DFT (PBE) predicts that triclinic CuWO4 has a formation enthalpy of -1.6 eV atom⁻¹. Experimentally, it has a formation enthalpy of -1.9088 eV/atom (298 K).
r2SCAN meta-GGA gives pyrochlore Nd2Zr2O7 a formation enthalpy of -3.7 eV atom⁻¹. As measured, it has a formation enthalpy of -967.24 kcal/mol, or -3.8131 eV/atom (298 K).
HSEsol predicts that NbS2Cl2 (C2/m) has a calculated band gap of 2.5 eV. When it is measured, the band gap is 1.89 eV (single crystal, 298 K, indirect, optical absorption).
r2SCANh predicts that spinel ZnCr2S4 (Fd-3m) has a bulk modulus B of 98 GPa. As measured, it has a bulk modulus of 96 GPa (300 K, synchrotron powder XRD in a diamond anvil cell with helium).
HSEsol gives chalcopyrite CuGaTe2 (I-42d) an isotropic shear modulus of 28.8 GPa, an isotropic modulus of elasticity E of 74.1 GPa, an aggregate Poisson's ratio of 0.287, a single-crystal elastic constant C11 of 82.9 GPa, a single-crystal elastic constant C12 of 45.0 GPa and a single-crystal elastic constant C13 of 45.7 GPa. Experiment gives CuGaTe2 (I-42d) a Young's modulus of 60.4 GPa (chalcopyrite, ultrasound).
AM05 gives Ba2CuTeO6 (C2/m) (remark: in its own antiferromagnetic order) a magnetic moment per atom of 0.0 Bohr magnetons per atom.
r2SCANh predicts that hexagonal perovskite Ba5Ta4O15 (single point on the r2SCAN geometry) has a calculated smallest valence-to-conduction band separation at the same k-point of 4.42 eV.
SCAN predicts that Heusler-type Mn3Si has a Mn spin moment of 2.97 μB. As measured, it has an ordered moment of 0.19 μB (single crystal, for Mn, single-crystal neutron diffraction).
B3LYP gives Na2In2GeS6 (Cc) (on the r2SCAN+rVV10 structure) a calculated smallest valence-to-conduction band separation at the same k-point of 3.66 eV. In the lab, it shows a band gap of 3.17 eV (powder, 298 K, UV-vis diffuse reflectance).
HSE06 hybrid DFT predicts that corundum-type Mg4Ta2O9 (remark: without LO-TO splitting) has an ω_max(Γ) of 830 cm^-1. In experiments on Mg4Ta2O9 (P-3c1), the highest zone-centre phonon is 823 cm⁻¹ (powder, 84 K, Raman scattering).
DFT (PBE) gives kamiokite (Fe2Mo3O8) (remark: in its own antiferromagnetic order) a magnetic moment per atom of 0.0 Bohr magnetons per atom.
revTPSS gives YB6 (Pm-3m) a lattice parameter a of 4.081 Å. As measured, it has a = 4.103 Å (CaB6 type, polycrystal, prepared from elements).
revPBE predicts that Co2FeGa (Fm-3m) has a Co spin moment of 1.23 μB and a Fe spin moment of 2.81 μB.
RPBE gives CsGdZnTe3 (Cmcm) a Gd spin moment of 6.90 μB.
AM05 predicts that alpha′-Ga2S3 (Cc) has a cell volume per atom of 22 Å3/atom. As measured, Ga2S3 (Cc) has a volume of 21.34 Å³/atom (294 K, diffraction).
BEEF-vdW gives CaV2O6 (C2/m) a formation enthalpy of -2.6 eV atom⁻¹. In experiments on CaV2O6 (C2/m), the formation enthalpy is -2335.5 kJ/mol (298 K).
BEEF-vdW gives NaCl-type RbH a cell volume per atom of 29 Å3/atom. In experiments on it, the volume is 27.50 Å³/atom (diffraction).
r2SCAN+U, at 300 K with vibrations gives YCrO4 (I4_1/amd) a cell volume per atom of 13 Å3/atom. Experimentally, it has a volume of 13.17 Å³/atom (diffraction).
B3LYP predicts that pyrite FeS2 (Pa-3) (single point on the r2SCAN geometry) has a calculated smallest valence-to-conduction band separation at the same k-point of 2.64 eV.
r2SCAN meta-GGA gives Ti2GeC MAX phase (P63/mmc) a vL of 7.52 km/s, a vT of 4.50 km/s and a Debye characteristic temperature of 626 K. Experimentally, Ti2GeC (P63/mmc) has a Debye temperature of 728 K (211 MAX phase, from elastic constants).
r2SCAN+D3 gives Ba3InS4Cl (I4/mcm) a formation enthalpy of -2.1 eV atom⁻¹.
G0W0 from PBE gives ZnAs (Pbca) (on the r2SCAN structure) a calculated smallest valence-to-conduction band separation at the same k-point of 1.12 eV.
PBE0 predicts that Sn2P2S6 (Pc) (on the r2SCAN structure) (remark: it relaxed far from the starting structure) has a calculated smallest valence-to-conduction band separation at the same k-point of 3.57 eV.
PBE0 predicts that BaNd2ZnO5 (I4/mcm) has a lattice parameter a of 6.762 Å and a unit-cell parameter c of 11.557 Å. In experiments on BaNd2ZnO5 (I4/mcm), a = 6.76, c = 11.546 Å (tetragonal, x-ray powder Rietveld refinement).
r2SCAN meta-GGA predicts that Th3Si2 (P4/mbm) has a formation enthalpy of -0.7 eV atom⁻¹. Experiment gives it a formation enthalpy of -0.5796 eV/atom (298 K).
DFT-LDA predicts that BaNiF4 (Cmc2_1) has a static dielectric constant ε0 of 11.
HSE06 hybrid DFT predicts that B2 NiGa (Pm-3m) has a formation enthalpy of -0.4 eV atom⁻¹. When it is measured, the formation enthalpy is -89.81 kJ/mol (powder, 298 K, direct synthesis calorimetry).
r2SCANh predicts that double perovskite Ba2MgWO6 (Fm-3m) has a formation enthalpy of -3.0 eV atom⁻¹.
PBE0 predicts that rock-salt BaS (Fm-3m) has an isotropic shear modulus of 26.0 GPa, an isotropic modulus of elasticity E of 65.3 GPa, an aggregate Poisson's ratio of 0.255, a single-crystal elastic constant C11 of 96.4 GPa, a single-crystal elastic constant C12 of 18.4 GPa and a single-crystal elastic constant C13 of 18.4 GPa.
DFT (PBEsol) predicts that fluorite-type LuH2 (Fm-3m) has a vL of 4.33 km/s, a vT of 2.53 km/s and a Debye characteristic temperature of 382 K. When LuH2 (Fm-3m) is measured, the Debye temperature is 361 K.
DFT (PBEsol) predicts that L12 ScAl3 (Pm-3m) has a bulk modulus B of 92 GPa. When it is measured, the bulk modulus is 91.5 GPa (L12 ordered cubic, 298 K).
rVV10 gives Pb2V2O5(SeO3)2 (P-1) a formation enthalpy of -1.7 eV atom⁻¹.